Computed values

trigonal Ba<sub>2</sub>MgF<sub>6</sub> in P-3m1 by BLYP+D3(BJ) -> electron effective mass 0.49 m₀
NiAs-type MoN by DFT-LDA -> V/N 9.6 Å³/atom; vs measured: MoN (P63mc): volume = 10.01 Å³/atom (diffraction)
orthorhombic RuNiCo in Imm2 by GGA-PBEsol -> electronic density of states near the Fermi level (within about 0.2 eV) 1.307 states/eV per atom, Fermi-surface average of v<sub>F</sub> 2.409 10⁵ m/s
orthorhombic PtAgCuAl in Pmmm, uniaxial strain ∥ [010]: -0.8% by EAM (force field) (remark: doubtful: it relaxed to a cell whose proportions differ from the given one's by over 8%) -> energy relative to the unstrained structure 0.279 meV/atom, tension-positive uniaxial stress -0.758 GPa
tetragonal ordered Sn<sub>0.25</sub>Si<sub>0.25</sub>Ge<sub>0.5</sub> in I-42d, uniaxial strain ∥ [001]: +2% by r²SCAN -> lowest zone-center optical phonon frequency (negative if imaginary) 72.80 cm-1
monoclinic EuCaMn<sub>4</sub>P<sub>4</sub> in P2/m, +1.6% equibiaxial strain in (001) by GGA-PBE (remark: doubtful) -> electronic density of states near the Fermi level (within about 0.2 eV) 0.736 states/eV per atom, spin polarization near the Fermi level 19.51 %
rhombohedral Y<sub>2</sub>Al<sub>5</sub>N<sub>7</sub> in R-3m by r²SCAN -> computed E<sub>g</sub> (direct) 1.885 eV
B2NSb in P-6m2 by vdW-DF-C09 -> lowest zone-center optical phonon frequency (negative if imaginary) -362.8 cm-1
Cd2Bi in P6/mmm by r²SCAN -> Fermi-surface average of v<sub>F</sub> 9.935 10⁵ m/s
orthorhombic ordered CdS<sub>0.5</sub>Se<sub>0.5</sub> in Pmc2<sub>1</sub> by MACE-MPA-0 (machine-learned potential) -> V/N 28.2 Å³/atom
tetragonal AuCuMn<sub>2</sub>As<sub>2</sub> in P-4m2 by PET-OMat-S (machine-learned potential) -> lowest zone-center optical phonon frequency (negative if imaginary) 41.70 cm-1
hexagonal NbS<sub>2</sub> in P6<sub>3</sub>/mmc by PBE+D3(BJ) -> c-axis resistivity–mean free path product 28.07 10⁻¹⁶ Ω m²
orthorhombic ordered Hf<sub>0.5</sub>Zr<sub>0.5</sub>O<sub>2</sub> in Pmmn, uniaxial strain ∥ [100]: +0.5% by PET-OMat-S+D3(BJ) (machine-learned potential) -> V/N 11.2 Å³/atom
tetragonal CrN in I4/mmm, (001) plane strained biaxially by -4.5%, remaining dimensions unchanged by DFT-LDA -> net spin moment 0.00 μB/atom
tetragonal TaRuCoAl in P4mm, at 2 GPa by GGA-PBE -> V/N 13.9 Å³/atom
SrSc2HfO6 in R32 by HSE -> computed electronic band gap 4.47 eV
monoclinic ordered Ti<sub>0.75</sub>Zr<sub>0.25</sub>O<sub>2</sub> in Pm by rigid-ion Morse (force field) -> V/N 17.8 Å³/atom
Ga4AlAs5 in Imm2, +2.25% uniaxial strain along [010] by PBE0@PBE -> computed E<sub>g</sub> (direct) 1.893 eV; vs measured: Al0.2Ga0.8As (alloy, F-43m): band gap = 1.76 eV (film, low temperature, -400 mV bias, photocurrent onset)
tetragonal ordered Ge<sub>0.5</sub>Si<sub>2.5</sub>N<sub>4</sub> in I-4 by DFT-LDA -> electron effective mass 0.66 m₀
CrTaN2 in P4/mmm, on the lattice of TiTaN2 by AM05 -> net spin moment 0.60 μB/atom
tetragonal Mn<sub>6</sub>Cd<sub>2</sub>CN in P4/mmm by GGA-PBE -> net spin moment 1.82 μB/atom
tetragonal HfTaC<sub>2</sub> in P4/mmm by r²SCAN -> electronic density of states near the Fermi level (within about 0.2 eV) 0.252 states/eV per atom
rhombohedral LiBiO<sub>3</sub> in R-3c, at the lattice parameters of LiNbO<sub>3</sub> by HSE06+D3(BJ) -> computed electronic band gap 2.46 eV; vs measured: unstrained LiBiO3 (Pccn): optical gap = 1.63 eV (diffuse reflectance)
trigonal ordered In<sub>0.5</sub>Sc<sub>0.5</sub>N in P3m1, P3m1 ordering, 50% unlike pairs by GGA-PBEsol (remark: doubtful: it includes the strain energy of another functional's geometry) -> E − E(P3m1 order, 25% unlike pairs) 17.20 meV/atom
trigonal S in P3<sub>1</sub>21 by r²SCAN (remark: without LO-TO splitting) -> maximum zone-center phonon frequency (no LO-TO splitting) 489 cm-1; vs measured: S (orthorhombic S8, Fddd): highest zone-centre phonon = 470 cm⁻¹ (powder, Raman)
monoclinic Ga<sub>6</sub>AlN<sub>7</sub> in C2/m, (100) plane strained biaxially by +1%, remaining dimensions unchanged by r²SCAN -> energy relative to the unstrained structure 3.283 meV/atom, mean in-plane stress σ<sub>∥</sub> (positive = tensile) 5.548 GPa
cubic HfNiGe in F-43m by LAK -> computed electronic band gap 0.76 eV
GdRhZn in Pnma by PBE+U -> lattice constant a 7.020 angstrom, lattice constant b 4.109 angstrom, length of lattice vector c 8.137 angstrom
3C-Ag by GGA-PBEsol -> C<sub>44</sub> 55.03 GPa, ν<sub>H</sub> 0.362, isotropic aggregate V<sub>P</sub> 3.942 km/s, v<sub>t</sub> (polycrystal) 1.831 km/s, Debye characteristic temperature from elastic data 240.6 K; vs measured: C44 = 43.7 GPa (single crystal, 293 K, isothermal), Poisson's ratio = 0.354 (isotropic-solid value), longitudinal speed of sound = 3600 m/s (typical value), transverse speed of sound = 1.61 km/s (isotropic), Debye temperature = 227 K (from the heat capacity)
tetragonal FeCo<sub>2</sub>Ni in P4mm by GGA-PBE -> E<sub>form</sub> -0.01 eV/atom
Mg2SnGeO6 in R3 by MACE-MPA-0 (machine-learned potential) -> isotropic shear modulus μ (Hill approximation) 96.73 GPa, modulus of elasticity (Hill average) 244.8 GPa, C<sub>11</sub> 313.7 GPa, C<sub>12</sub> 116.5 GPa, C<sub>13</sub> 104.9 GPa, C<sub>33</sub> 286.5 GPa
In2SeS in P-6m2, -1% biaxial strain in the (0001) plane by rev-vdW-DF2 -> direction-averaged hole mass m<sub>h</sub> (harmonic mean) 0.186 m₀, energy relative to the unstrained structure 1.431 meV/atom, mean in-plane stress σ<sub>∥</sub> (positive = tensile) -0.807 GPa